(Cl2)2·H2O in Fdd2
functional: r2SCAN+D4
magnetic moment per atom: 0.0 μB/atom

Nd2ZnAl in Fm-3m
functional: DFT (r2SCAN)
crystallographic density Dx: 6.17 g cm⁻³
E_hull (compound itself excluded from the hull): 28 meV per atom
Fermi-level density of states: 0.76 per eV per atom

CdNiFe4O8 in R3m
functional: r2SCAN+U
magnetic moment per atom: 0.9 μB/atom

Sc3NiPd2Al3 in P-62m
functional: DFT (r2SCAN)
cell volume per atom: 17 Å³ per atom

In2TiBr6 in Fm-3m
functional: HSEsol
theoretical band gap: 2.0 eV

Au2Se in Pn-3m
functional: DFT (PBE)
heat of formation: 0.0 eV atom⁻¹

NaPb2GdTe4 in I4/mmm
functional: r2SCAN+rVV10
cell volume per atom: 33 Å³ per atom

SbBrCl8 in C2
functional: r2SCAN+D4
crystallographic density Dx: 2.74 g cm⁻³

A7 P in R-3m
functional: r2SCAN+rVV10
crystallographic density Dx: 3.26 g cm⁻³
E_hull (compound itself excluded from the hull): 54 meV per atom
cohesive energy Ec: 3.49 eV atom⁻¹
Fermi-level density of states: 0.13 per eV per atom
measured: P (molecular P4): density 1.82 g/cm³; P (white, I-43m): cohesive energy 317 kJ/mol (enthalpy of atomisation at 298 K)

FeO(OH) in R3m
functional: DFT (r2SCAN)
heat of formation: -1.4 eV atom⁻¹
measured: FeO(OH) (goethite, Pnma): formation enthalpy -561.9 kJ/mol, or -1.456 eV/atom

Na2PbO3 in C2/m
functional: DFT (r2SCAN)
compression modulus: 78 GPa

MoSeI in F-43m
functional: r2SCAN+rVV10
cell volume per atom: 24 Å³ per atom

Na2CuBe3P3 in P-6m2
functional: r2SCAN+rVV10
heat of formation: -0.4 eV atom⁻¹

KNaCoO3 in I4mm
functional: r2SCAN+U
heat of formation: -1.3 eV atom⁻¹

Yb2CCl2 in P-3m1
functional: the Hubbard-I limit (on PBEsol, with multiplets scaled to measurement)
CT energy (filled bands → 4f): 2.0 eV
valency of the lanthanide ion within Hubbard-I: 3

LiMo2O4 in P2_1
functional: r2SCAN+U
cell volume per atom: 12 Å³ per atom